First-principles data

Q: What does HSE06 give for MnGeTe2 (Pm)?
A: The calculated minimum direct band gap is 0.48 eV.

Task: estimate the HSE06 result for HfHgCl4 (C2/c).
Answer: calculated minimum direct band gap 2.19 eV

Task: estimate the HSE06 result for KSbAs (C2/m).
Answer: calculated minimum direct band gap 1.21 eV

Q: What does HSE06 give for Sn8Ga5KO16 (I-4)?
A: The calculated minimum direct band gap is 3.27 eV.

Task: estimate the HSE06 result for K2Se3 (Immm).
Answer: calculated minimum direct band gap 1.43 eV

Q: What does HSE06 give for Pb4Se3Cl2 (P-3m1)?
A: The calculated minimum direct band gap is 1.33 eV.

Task: estimate the HSE06 result for IrTeI (C2/m).
Answer: calculated minimum direct band gap 1.34 eV

Q: What does HSE06 give for Nb3Sb2Se5 (I-43m)?
A: The calculated minimum direct band gap is 1.49 eV, the bandgap calculated with spin–orbit coupling (SOC) is 1.31 eV, the density is 7.53 g/cm³ and the energy above the lowest-energy combination of other phases is 125 meV atom⁻¹.

Q: What does HSE06 give for olivine-type SnMg2Se4?
A: The calculated minimum direct band gap is 2.37 eV.

Task: estimate the HSE06 result for ScGa2Cl4F (P4/mmm).
Answer: calculated minimum direct band gap 3.38 eV

Q: What does HSE06 give for HgC2N2O2 (R-3m)?
A: The calculated minimum direct band gap is 5.37 eV.

Task: estimate the HSE06 result for BiYF6 (Amm2).
Answer: calculated minimum direct band gap 6.48 eV and bandgap calculated with spin–orbit coupling (SOC) 5.44 eV

Q: What does HSE06 give for AuMnCsTe2 (Cmme)?
A: The calculated minimum direct band gap is 2.51 eV.

Task: estimate the PBE0 result for ScTm3Te6 (C2/m) (remark: 4f levels left out).
Answer: calculated minimum direct band gap 2.35 eV

Q: What does HSE06 give for HgCuSeI (Pna21)?
A: The calculated minimum direct band gap is 1.59 eV.

Q: What does HSE06 give for TlKSb2Te4 (R-3m)?
A: The calculated minimum direct band gap is 0.79 eV.

Q: What does HSE06 give for Pt2SeBr2 (I-4m2)?
A: The calculated minimum direct band gap is 2.28 eV.

Task: estimate the HSE06 result for SnCaI4 (Pmm2).
Answer: calculated minimum direct band gap 2.04 eV and bandgap calculated with spin–orbit coupling (SOC) 1.78 eV

Q: What does HSE06 give for La5CsTe8 (C2/m)?
A: The calculated minimum direct band gap is 1.90 eV.

Task: estimate the HSE06 result for ordered SrI1.5Br0.5 (P21).
Answer: calculated minimum direct band gap 4.90 eV and bandgap calculated with spin–orbit coupling (SOC) 4.58 eV

Q: What does HSE06 give for Al3AsSe3 (Cm)?
A: The calculated minimum direct band gap is 1.98 eV.

Task: estimate the HSE06 result for ordered Mg0.25Zn0.75S (P-43m).
Answer: calculated minimum direct band gap 3.58 eV
When Mg0.25Zn0.75S (alloy, P63mc) is measured, the band gap is 3.95 eV (film, 300 K, optical transmission).

Task: estimate the PBE0 result for BaNdO4B (P-62m) (remark: 4f levels left out).
Answer: calculated minimum direct band gap 5.66 eV

Task: estimate the HSE06 result for chalcopyrite NaPN2.
Answer: calculated minimum direct band gap 6.31 eV and density 3.17 g/cm³